r²SCAN+D4 run on 8H-SiC (P63mc), at 4 GPa (remark: without LO-TO splitting) finished: highest phonon wavenumber at q = 0 (without LO–TO splitting) = 988 cm-1 [experiment: SiC (3-layer polytype, F-43m) at ambient pressure: highest zone-centre phonon = 795 cm⁻¹ (Raman)]
DFT (PBEsol) run on ordered Mg0.25Cd0.25Zn0.5S (P3m1) finished: elastic modulus C13 = 45.58 GPa, elastic modulus C33 = 120.3 GPa, elastic modulus C44 = 19.39 GPa, Poisson's ratio (Hill) = 0.343, longitudinal wave velocity of the polycrystalline aggregate = 5.043 km/s, polycrystalline transverse sound velocity = 2.463 km/s
DFT (PBEsol) run on chalcopyrite InGaP2 (I-42d) finished: volume per atom = 22.5 A^3/atom
HSE06 hybrid DFT run on SrGaB2O6 (R-3), -0.5% biaxial strain in the (0001) plane finished: theoretical bandgap energy = 0.00 eV
DFT (PBEsol) run on Mn2RuSi (Pmmm) (remark: doubtful) finished: net magnetic moment μ = 0.50 μ_B/atom
r2SCAN meta-GGA run on ordered Ba0.5Sr0.5SnN2 (I-4) (remark: without LO-TO splitting) finished: highest phonon wavenumber at q = 0 (without LO–TO splitting) = 676 cm-1
r²SCAN+D3(BJ) run on KBiSSe (R3m) finished: volume per atom = 28.2 A^3/atom
PET-OMat-S (machine-learned potential) run on TaMoSi3C5 (R3m) finished: bulk elastic modulus = 195 GPa
r2SCAN meta-GGA run on Rb6OTe2 (P-3m1) finished: ε∞ (isotropic average) = 3.707, polarization-averaged long-wavelength refractive index = 1.925
HSE06 hybrid DFT run on Y3CuNi2 (P4/mmm) finished: volume per atom = 19.9 A^3/atom
DFT (PBEsol) run on YTi2 (R-3m) finished: lowest ω_opt(Γ) (< 0 if imaginary) = 80.31 cm-1
HISS run on SrCuSeF (P4/nmm), uniaxial [110] strain of +2% finished: lowest ω_opt(Γ) (< 0 if imaginary) = 61.05 cm-1
HSE06 hybrid DFT run on Nb6CN2 (P-31m) finished: theoretical bandgap energy = 0.00 eV
r²SCAN+D3(BJ) run on ZrSn2S4Se2 (Cm) finished: theoretical bandgap energy = 0.75 eV
r2SCAN meta-GGA run on Li3SbS3Te (R3m) finished: effective mass of electrons = 0.62 m0
DFT (PBEsol) run on Ti2HfC3 (Immm) finished: resistivity ρ at 300 K = 15.8 μΩ cm
DFT (PBEsol) run on MoFe3Si2 (P4/mmm) finished: bulk elastic modulus = 279 GPa
DFT (PBEsol) run on CaPtN (P42/mmc), +3% biaxial strain in the (110) plane (remark: without LO-TO splitting) finished: highest phonon wavenumber at q = 0 (without LO–TO splitting) = 890 cm-1
RS-DDH+SOC run on MgAg2TiS4 (I-4) finished: theoretical bandgap energy = 2.45 eV
PET-MAD-S 1.6+D3(BJ) (machine-learned potential) run on InAlP2 (P3m1), +3% biaxial strain in the (0001) plane finished: volume per atom = 23.8 A^3/atom
PET-OMat-S (machine-learned potential) run on Ti3MoRu2 (P4/mmm) (remark: without LO-TO splitting) finished: highest phonon wavenumber at q = 0 (without LO–TO splitting) = 332 cm-1
BEEF-vdW run on Ca2Mg2Ag3AuZn2 (C2) finished: electronic density of states near the Fermi level (within about 0.4 eV) = 0.466 states/eV per atom, energy relative to the composition-weighted average of CaMgAu2Zn and CaMgAg2Zn in their I-4m2 forms = -2.018 meV atom⁻¹
rSCAN run on ordered Sn0.375Ge0.375Si0.25 (R3m) (remark: doubtful: it includes the strain energy of another functional's geometry) finished: ΔEf = 0.16 eV/atom
r2SCAN meta-GGA run on Pb2TeCl2 (P-3m1) finished: lowest ω_opt(Γ) (< 0 if imaginary) = 41.60 cm-1
DFT-LDA run on Zr2PdNi3Al2 (P3m1) finished: electronic density of states near the Fermi level (within about 0.2 eV) = 0.673 states/eV per atom
r2SCAN meta-GGA run on Ca3Y2ScPt6 (C2) finished: ΔEf = -1.12 eV/atom
optB86b-vdW run on Zr2TiMo3N6 (P312) finished: volume per atom = 10.6 A^3/atom
DFT-LDA run on TaTi2AlB (P4/mmm) finished: bulk elastic modulus = 162 GPa
r²SCAN+D3(BJ) run on HfSnSe3S (Cm) finished: directional harmonic mean hole mass ⟨1/mh*⟩⁻¹ = 0.334 m0, highest phonon frequency at q = 0 for the cell used in the calculation = 311.0 cm-1, energy relative to the composition-weighted average of HfSnS4 and HfSnSe4 in their P3m1 forms = 4.493 meV atom⁻¹
DFT (PBEsol) run on KSrP (F-43m) finished: static dielectric constant κ = 9.9
r2SCAN meta-GGA run on Ti3Zn2Ga (P-3m1) finished: volume per atom = 15.3 A^3/atom
OFR2 run on Hf2N (R-3m) finished: electronic density of states near the Fermi level (within about 0.2 eV) = 0.700 states/eV per atom, mean carrier speed at the Fermi energy = 3.931 10⁵ m/s